Compound  Space group  Case  Functional  Remark  Result  experiment
TiPt4S3Se7  No. 156  substitutional As on the S site (site 1 of 3), substituted fraction x = 1/9  r²SCAN  -  electronic density of states near the Fermi level (within about 0.4 eV) 0.200 states/eV per atom  -
L10 CoPt  P4/mmm  -  optB88-vdW  -  electronic density of states near the Fermi level (within about 0.4 eV) 1.219 states/eV per atom; spin polarization P close to the Fermi level -55.00 %; largest atomic spin magnetic moment 1.820 Bohr magnetons  ordered moment 1.7 μB (for Co, on a powder)
TaNbWMo  No. 35  neutral Nb antisite on the Mo site, 36-atom supercell  HSE06  doubtful  electronic density of states near the Fermi level (within about 0.4 eV) 0.613 states/eV per atom  -
ZrMnPt2  No. 123  neutral Zr-site vacancy, 32-atom supercell  PBEsol  -  electronic density of states near the Fermi level (within about 0.4 eV) 0.597 states/eV per atom; spin polarization P close to the Fermi level -61.02 %; net spin magnetization integrated over the cell 26.2 Bohr magnetons; largest atomic spin magnetic moment 3.483 Bohr magnetons  -
D019 Fe3Ga  -  substitutional Ru on the Fe site, substituted fraction x = 1/18  HSE06  -  electronic density of states near the Fermi level (within about 0.4 eV) 0.379 states/eV per atom; spin polarization P close to the Fermi level -35.07 %; net spin magnetization integrated over the cell 46.71 Bohr magnetons; largest atomic spin magnetic moment 2.957 Bohr magnetons  -
SrMg11Ni  C2/m  neutral Mg-on-Ni antisite, 52-atom cell  LDA  -  electronic density of states near the Fermi level (within about 0.4 eV) 0.535 states/eV per atom  -
La2Ni3MnGe4  No. 115  -  r²SCAN  -  electronic density of states near the Fermi level (within about 0.4 eV) 0.534 states/eV per atom; spin polarization P close to the Fermi level 2.59 %; largest atomic spin magnetic moment 3.814 Bohr magnetons  -
LaCo2BP  No. 107  -  SCAN  -  electronic density of states near the Fermi level (within about 0.4 eV) 0.543 states/eV per atom  -
Ti4Ag4Cu4AlGa3  P-43m  -  TM  -  electronic density of states near the Fermi level (within about 0.4 eV) 0.546 states/eV per atom  -
Nb3Rh  No. 223  substitutional W on the Nb site, dopant: W, 4.17%  TM  -  electronic density of states near the Fermi level (within about 0.4 eV) 0.924 states/eV per atom  -
Ca2Co4Ga5Ge  No. 8  middle pair  HSE06  -  electronic density of states near the Fermi level (within about 0.4 eV) 0.375 states/eV per atom  -
Ba2Rh3PdSb4  C222  Ge substituting for Sb (site 2 of 3), 1 in 12  PBEsol  -  electronic density of states near the Fermi level (within about 0.4 eV) 0.655 states/eV per atom  -
Sr2Rh4NiSb3  P-4m2  -  HSE06  -  electronic density of states near the Fermi level (within about 0.4 eV) 0.543 states/eV per atom; spin polarization P close to the Fermi level -6.64 %; largest atomic spin magnetic moment 0.992 Bohr magnetons  -
SrMg9Ag2  No. 191  substitutional In on the Ag site, substituted fraction x = 1/12  PBEsol  -  electronic density of states near the Fermi level (within about 0.4 eV) 0.399 states/eV per atom  -
CaIrFeGe2  I-4m2  -  SCAN+rVV10  -  electronic density of states near the Fermi level (within about 0.4 eV) 0.563 states/eV per atom; spin polarization P close to the Fermi level -15.58 %; largest atomic spin magnetic moment 2.764 Bohr magnetons  -
LaInO  No. 129  -  r²SCAN  -  electronic density of states near the Fermi level (within about 0.4 eV) 0.419 states/eV per atom  -
IrNi2CuAl4  Pmm2  neutral Cu-on-Ir antisite (next to 8 Al, 3 Cu and 3 Ir), 32-atom cell  r²SCAN  -  electronic density of states near the Fermi level (within about 0.4 eV) 0.311 states/eV per atom  -
ZrV4Mo  No. 216  neutral Zr-site vacancy, 24-atom supercell  vdW-DF3-opt2  -  electronic density of states near the Fermi level (within about 0.4 eV) 1.396 states/eV per atom  -
Pd12AuSn3  No. 123  neutral Pd-site vacancy (site 3 of 5), 32-atom supercell  r²SCAN  -  electronic density of states near the Fermi level (within about 0.4 eV) 0.639 states/eV per atom  -
Ta6AlGe  No. 200  neutral Al antisite on the Ge site, 32-atom supercell  r²SCAN  -  electronic density of states near the Fermi level (within about 0.4 eV) 1.041 states/eV per atom  -
PtAlO4  No. 109  substitutional N on the O site (next to 2 Al and 1 Pt), substituted fraction x = 1/16  N12  -  electronic density of states near the Fermi level (within about 0.4 eV) 0.438 states/eV per atom  -
Ta3V2N5  P-6m2  neutral Ta vacancy (site 1 of 2), 40-atom cell  r2SCAN+SOC  -  electronic density of states near the Fermi level (within about 0.4 eV) 0.191 states/eV per atom  -
Cu3SbTe4  I-42m  -  HSE06  -  electronic density of states near the Fermi level (within about 0.4 eV) 0.187 states/eV per atom  -
gray tin (tin)  -  Mo substitutional, substituted fraction x = 1/32  r²SCAN  doubtful: the average over energy may be far from the value at the Fermi level itself, and can even change the other way  electronic density of states near the Fermi level (within about 0.4 eV) 0.097 states/eV per atom; spin polarization P close to the Fermi level 32.55 %  -
Sc3CuZn3Si2  No. 189  -  r²SCAN  -  electronic density of states near the Fermi level (within about 0.4 eV) 0.288 states/eV per atom  -
Zr2S3  C2/m  neutral S vacancy (site 2 of 2), 30-atom cell  r²SCAN  -  electronic density of states near the Fermi level (within about 0.4 eV) 0.379 states/eV per atom  -
CaScCu2Ge2  No. 164  -  PBEsol  -  electronic density of states near the Fermi level (within about 0.4 eV) 0.367 states/eV per atom  -
Ti3Ta3Si4  No. 5  neutral Ti-site vacancy (site 1 of 2), 30-atom supercell  r²SCAN  -  electronic density of states near the Fermi level (within about 0.4 eV) 0.443 states/eV per atom  -
HfTiNbN3  No. 156  substitutional B on the N site (next to 3 Hf and 3 Nb), substituted fraction x = 1/27  r²SCAN  doubtful: the result may have an error that comes from the set-up or the analysis  electronic density of states near the Fermi level (within about 0.4 eV) 0.355 states/eV per atom  -
LaTiSb2  P4/nmm  neutral Ti-on-La antisite, 32-atom cell  PBEsol  -  electronic density of states near the Fermi level (within about 0.4 eV) 0.784 states/eV per atom  -
LuNi4Cd  No. 216  neutral Lu-site vacancy, 24-atom supercell  MGGAC  -  electronic density of states near the Fermi level (within about 0.4 eV) 0.959 states/eV per atom  -
Pt2Sn3  No. 194  substitutional Ge on the Pt site, dopant: Ge, 25%  r2SCAN+SOC  -  electronic density of states near the Fermi level (within about 0.4 eV) 0.384 states/eV per atom  -